- MnTiO3 (Pnma): harmonic phonons (r²SCAN+U, with PBEsol+U's Born charges) lowest ω_opt(Γ) (r2SCAN+U, < 0 if imaginary) -76 1/cm, highest Γ-point phonon frequency without LO-TO splitting (r2SCAN+U) 775 1/cm, lowest phonon frequency at cell-doubling wave vectors (r2SCAN+U, negative if imaginary) 39 1/cm, largest imaginary phonon frequency (r2SCAN+U, reported as negative, 0 if none) -76 1/cm, maximum phonon frequency ω_max calculated with r²SCAN+U 775 1/cm [measured: MnTiO3 (ilmenite, R-3): highest zone-centre phonon = 684 cm⁻¹ (ceramic, 300 K, Raman spectroscopy)]